Simulation summary

Calculations on trigonal Cu2Ni (P-3m1, no. 164) with vdW-DF2 (remark: doubtful: the result may have an error that comes from the set-up or the analysis; without LO-TO splitting) yield a maximum zone-center phonon frequency (no LO-TO splitting) of 238 cm⁻¹.

Calculations on orthorhombic InS (Pnnm) with PET-OMAD-S (machine-learned potential) (remark: without LO-TO splitting) yield a maximum zone-center phonon frequency (no LO-TO splitting) of 314 cm⁻¹. When it is measured, the highest zone-centre phonon is 317.6 cm⁻¹ (single crystal, 300 K, Raman scattering).

Calculations on WNbSi2 (P4mm) with PET-OMAD-S (machine-learned potential) (remark: without LO-TO splitting) yield a maximum zone-center phonon frequency (no LO-TO splitting) of 352 cm⁻¹.

With Stillinger-Weber (force field), we obtain for Zn2STe (R3m) (+1.8% shear strain between [0001] and [1-100]) (remark: without LO-TO splitting) a maximum zone-center phonon frequency (no LO-TO splitting) of 441 cm⁻¹.

With LDA, we obtain for rhombohedral AsCdScSe (R3m, no. 160) (remark: without LO-TO splitting) a maximum zone-center phonon frequency (no LO-TO splitting) of 280 cm⁻¹.

With HSE06, we obtain for tetragonal Al2AuTi (P4/mmm, no. 123) (remark: without LO-TO splitting) a maximum zone-center phonon frequency (no LO-TO splitting) of 353 cm⁻¹.

With HSE06, we obtain for orthorhombic NiPdV4 (Cmmm, no. 65) (-3% biaxial strain parallel to (001)) (remark: without LO-TO splitting) a maximum zone-center phonon frequency (no LO-TO splitting) of 340 cm⁻¹.

With PET-MAD-S 1.6 (machine-learned potential), we obtain for ZnSiAs2 (R3m) (-2% biaxial strain in the (11-20) plane) (remark: without LO-TO splitting) a maximum zone-center phonon frequency (no LO-TO splitting) of 464 cm⁻¹.

With HSE06, we obtain for monoclinic GeMoO2 (C2/m, no. 12) (remark: without LO-TO splitting) a maximum zone-center phonon frequency (no LO-TO splitting) of 609 cm⁻¹.

With PET-OMAD-S (machine-learned potential), we obtain for LuHfGe4 (Pm) (remark: without LO-TO splitting) a maximum zone-center phonon frequency (no LO-TO splitting) of 235 cm⁻¹.

Calculations on Ta5WN6 (P-6) with PBEsol (remark: without LO-TO splitting) yield a maximum zone-center phonon frequency (no LO-TO splitting) of 685 cm⁻¹.

Calculations on CaCo2GeP (I4mm) with MACE-MPA-0 (machine-learned potential) (remark: without LO-TO splitting) yield a maximum zone-center phonon frequency (no LO-TO splitting) of 329 cm⁻¹.